tetragonal RuRh4 (I4/m), (001) surface, 7.5 Å slab by r²SCAN => work function 5.10 eV
orthorhombic Sc2IrInO8 (Cmmm), neutral In on the Sc site (In_Sc), 24 atoms per supercell by HISS => density of states within about 0.4 eV of the Fermi level 0.029 states/eV per atom
tetragonal Nb8N (P42/mnm), C replacing N (C_N), 1/4 substitution by r²SCAN => density of states within about 0.4 eV of the Fermi level 0.897 states/eV per atom
LaRuGe3 (I4mm), neutral Ge vacancy (5-fold site), 25-atom cell, from the pure elements by HSE06 (remark: doubtful: it includes the strain energy of another functional's geometry) => formation energy 2.28 eV
monoclinic TaSnS4 (C2/m) by rVV10 => lattice constant a 23.67 Å, lattice constant b 3.609 Å, lattice constant c 6.618 Å, density 5.221 g/cm³, mean distance to the nearest neighbour 2.509 Å, β of the conventional cell 105.7 °
cubic CaAg2In (Fm-3m), (110) surface, 7.3 Å slab by PET-OMAD-S (machine-learned potential) => surface energy 0.71 J/m2
BaRh6Ge4 (P-6m2), neutral N interstitial, 33-atom cell, from the pure elements by r²SCAN => formation energy 2.14 eV
tetragonal CsCaHF2 (P4/mmm) by r²SCAN => lattice constant a 4.523 Å, lattice constant c 4.560 Å
tetragonal Ba2PdAg3Sb4 (P-4m2), neutral Ba monovacancy (V_Ba), 30 atoms per supercell by r²SCAN => mean outward shift of the defect site's first shell of neighbours -0.015 Å, largest shift of a host atom 0.083 Å
ScNiSn, thin (100)-oriented layer, t ≈ 10 Å, outermost Sn atoms replaced with Si by HSE06 => work function 4.36 eV
Mg2SeTe (Cm) by HSE06 => lattice constant a 14.54 Å, lattice constant b 4.391 Å, lattice constant c 7.602 Å
orthorhombic Cu2HgSnSe2S2 (Fmm2) by PBEsol => formation energy -0.30 eV/atom
orthorhombic TiVO4 (Pmma), (001) surface, 9.4 Å slab by PBEsol => surface energy 1.30 J/m2
gamma′-TaCo3, Na substituting for Co, 1 in 24 by PBEsol => lattice constant a 3.610 Å, mean distance from the doped site to its 12 nearest neighbours 2.628 Å, change in volume per atom 1.890 %
Pt2Cu (Cmcm), (001) surface, 5.8 Å film by rMS-RPBEl => work function 5.28 eV
hexagonal Mg3RhPd2Ga3 (P-62m) by LDA => density of states within about 0.4 eV of the Fermi level 0.410 states/eV per atom
clinocervantite (antimony tetroxide) by PBEsol => lattice constant a 12.05 Å, lattice constant b 4.874 Å, lattice constant c 5.396 Å, density 6.671 g/cm³, mean distance to the nearest neighbour 2.008 Å, β of the conventional cell 104.9 °; vs experiment: a = 12.057, b = 4.835, c = 5.384 Å (single crystal, single-crystal X-ray diffraction, on the paper's own axes); SbO2 (cervantite, Pna21): density = 6.641 g/cm³ (X-ray density)
hexagonal BaCa3Pd (P63/mmc), (10-10) surface, 14.1 Å slab by r²SCAN+SOC => density of states within about 0.2 eV of the Fermi level 0.884 states/eV per atom
cubic LiBa2RuO6 (Fm-3m), (110) surface, 5.6 Å slab by r²SCAN => net magnetic moment 0.10 μB/atom
tetragonal CaMgGa3 (I-4m2) by PBEsol (remark: without LO-TO splitting) => highest zone-center phonon frequency 263 cm-1
tetragonal V3Mo4 (I4/mmm) by r²SCAN => formation energy -0.14 eV/atom
tetragonal Pt9ZnSn2 (P4/mmm), neutral Zn on the Pt site (Zn_Pt) (site 3 of 4), 24-atom cell, chemical potentials of the pure elements by r²SCAN => formation energy -0.08 eV
tetragonal Sc5MnCu4 (P4/mmm) by MACE-MPA-0 (machine-learned potential) => elastic constant C44 42.54 GPa, Poisson's ratio (Hill average) 0.252, longitudinal speed of sound in a polycrystal 4.835 km/s, transverse speed of sound in a polycrystal 2.783 km/s, elastic Debye temperature 355.2 K
monoclinic Zn4SiGe3O12 (Cm) by HSE06 (remark: doubtful: it includes the strain energy of another functional's geometry) => energy of mixing from ZnSiO3 and ZnGeO3 in the Ibam structure 5.674 meV/atom
hexagonal CoAl3 (P63/mmc), neutral Co monovacancy (V_Co), 32 atoms per supercell by HSEsol => density of states within about 0.4 eV of the Fermi level 0.194 states/eV per atom
monoclinic SrZn3 (C2/m) by PBEsol (remark: doubtful: it relaxed to a cell whose proportions differ from the given one's by over 8%) => calculated band gap 0.00 eV
monoclinic In3GaTe3S (Cm), neutral Ga on the S site (Ga_S), 32-atom cell, chemical potentials of the pure elements by PET-OMat-S (machine-learned potential) => formation energy 1.99 eV
KTaO3 (Pm-3m) by LDA => bulk modulus 224 GPa; vs experiment: bulk modulus = 230 GPa
monoclinic ScIn4N5 (Cm), Al replacing In (Al_In) (site 4 of 4), 1/12 substitution by DD-RSH-CAM => calculated widest gap near the Fermi level 1.723 eV, calculated gap between filled and empty levels 1.723 eV
Hg6S5Se (Cm) by B3LYP => calculated band gap 0.31 eV
monoclinic Y2Sc3GaN6 (C2/m) by HSE06 => shortest distance between two atoms 2.169 Å
tetragonal PtAu3 (P4/mmm), (110) surface, 8.1 Å slab by WC => density of states within about 0.2 eV of the Fermi level 0.451 states/eV per atom